Calculated properties

Task: estimate the r²SCAN result for IrAgNi₂Al₄ (I4mm).
Answer: bulk modulus 167 GPa

Task: estimate the HSE06+D3 result for SbPSe₄ (P1̄).
Answer: calculated band gap 1.74 eV

Task: estimate the rVV10 result for tantalum ditelluride (TaTe₂) (Fmm2).
Answer: density of states within about 0.2 eV of the Fermi level 0.968 states/eV per atom and mean Fermi velocity 2.494 10⁵ m/s

Task: estimate the rVV10 result for wurtzite aluminum arsenide (P6₃mc).
Answer: volume 23.9 Å³/atom
In experiments on AlAs (F-43m), the volume is 22.67 Å³/atom (diffraction).